Calculated properties

Crystal & Symmetry & System & Theory & Remark & Calculated E$_g$ [eV] & expt. \\
\hline
NaCl-type KH & - & - & GW (G₀W₀@PBE) & - & 6.10 & - \\
SnSi6C7 & R3m & +1% biaxial strain in the (0001) plane & DFT (LDA) & - & 0.84 & - \\
trigonal ordered Mg$_{0.5}$Zn$_{0.5}$O & P3m1 & biaxially strained by -1% in the (0001) plane & DFT-PBE & - & 1.55 & Mg0.5Zn0.5O (alloy, P63mc): band gap 4.5 eV (film) \\
InP & - & - & r2SCAN+D4 & - & 1.10 & band gap 1.35 eV (cubic (-43m)) \\
cubic CsNaGeCl$_6$ & F-43m & biaxially strained by +0.8% in the (110) plane & HSE06@PBE & - & 2.79 & - \\
orthorhombic ZnCdSSe & Pmm2 & biaxially strained by +1% in the (010) plane & DFT-PBE & - & 0.88 & Cd0.5Zn0.5S0.5Se0.5 (wurtzite, P63mc): band gap 2.43 eV (film, 300 K, optical transmission) \\
monoclinic ZrNb$_2$N$_3$ & P2/m & - & DFT-PBE & - & 0.00 & - \\
tetragonal SnSe$_2$ & I-42d & at the lattice parameters of GeSe$_2$ & HSE06@PBE & - & 1.88 & SnSe2 (P-3m1): band gap 1.0 eV (n-type) \\
trigonal AlBiO$_3$ & P3m1 & - & DFT-PBEsol & - & 1.09 & - \\
rhombohedral NiAgAsCl & R3m & pressurized to 20 GPa & LDA (VWN) & - & 0.00 & - \\
tetragonal TiZrBa$_2$O$_6$ & I4mm & at the lattice parameters of Pb$_2$ZrTiO$_6$ & SCAN & - & 2.84 & unstrained TiZrBa2O6 (alloy, Pm-3m): band gap 3.3 eV (diffuse reflectance) \\
SnCSi6 & P-42m & +0.75% uniaxial strain along [001] & DFT-PBE & - & 0.00 & - \\
trigonal ordered CdS$_{0.75}$Te$_{0.25}$ & P3m1 & - & DFT (LDA) & - & 0.00 & - \\
NiCr2O4 & Fd-3m & -2.25% uniaxial strain along [001], other dimensions held & DFT-PBEsol & - & 0.00 & unstrained NiCr2O4 (spinel, Fd-3m): optical gap 1.8 eV (ceramic, 298 K, UV-Vis absorption) \\
rhombohedral TiAl$_2$BaO$_6$ & R32 & - & hybrid DFT (HSE06) & - & 2.78 & - \\
hexagonal AgCaP & P-62m & uniaxial strain ε = +1.5% along [0001] & PBEsol+D3(BJ) & - & 0.00 & - \\
rhombohedral ordered GaP$_{0.4}$As$_{0.6}$ & R3m & biaxially strained by -1.5% in the (0001) plane & DFT-PBE & - & 0.56 & unstrained GaP0.4As0.6 (alloy, F-43m): band gap 1.91 eV (300 K) \\
trigonal Zn$_2$MgS$_3$ & P3m1 & - & GW (G₀W₀@PBE) & - & 3.58 & - \\
monoclinic MoZrS$_4$ & P2/m & - & hybrid DFT (HSE06) & - & 0.00 & - \\
HfS2 & - & sheet & DFT-PBE & - & 1.31 & - \\
trigonal HfSSe & P3m1 & - & hybrid DFT (HSE06) & - & 1.31 & - \\
cubic SnAuInLi & F-43m & - & BLYP & - & 0.00 & - \\
trigonal Cd$_3$S$_2$Te & P3m1 & - & DFT (r2SCAN) & - & 0.30 & - \\
Mo4Cr4CN7 & P3m1 & - & DFT-PBEsol & doubtful & 0.00 & - \\